DFT results

Task: estimate the r²SCAN+rVV10 result for NaTlTeO3 (P3_1, #144).
Answer: density 6.34 g/cm³, energy above competing phases 73 meV/atom and cohesive energy 3.69 eV/atom

Q: What does r²SCAN+rVV10 with independent particles and HSE06's gap, at 589 nm give for KCuCO3 (P2_1/m, #11)?
A: The birefringence at 589 nm, if that lies below the direct gap is 0.297 and the refractive index at 589 nm, if that lies below the direct gap is 1.84.

Q: What does PBEsol with the coupling to phonons give for LiCu2Sn (P6_3/mmc, #194)?
A: The Sommerfeld coefficient γ is 2.50 mJ/(mol K²).

Q: What does r²SCAN, from the Fermi surface give for Nb5Te4 (I4/m, #87)?
A: The mean plasma frequency is 2.77 eV.

Task: estimate the HSE06 hybrid DFT result for RbZn4As3 (P4/mmm, #123).
Answer: volume 23 Å³/atom
Experiment gives it a volume of 22.52 Å³/atom (200 K, diffraction).

Task: estimate the r2SCAN meta-GGA result for BaAuSb (P6_3/mmc, #194).
Answer: volume 31 Å³/atom
In the lab, it shows a volume of 30.26 Å³/atom (293 K, diffraction).

Task: estimate the r²SCAN, for one domain at 0 K result for Tl3PO4 (trithallium phosphate) (P6_3, #173).
Answer: size of the longitudinal piezoelectric coefficient d along c 8.4 pC/N

Q: What does r²SCAN+rVV10 give for CsScSe2 (R-3m, #166)?
A: The net magnetic moment is 0.0 μB/atom.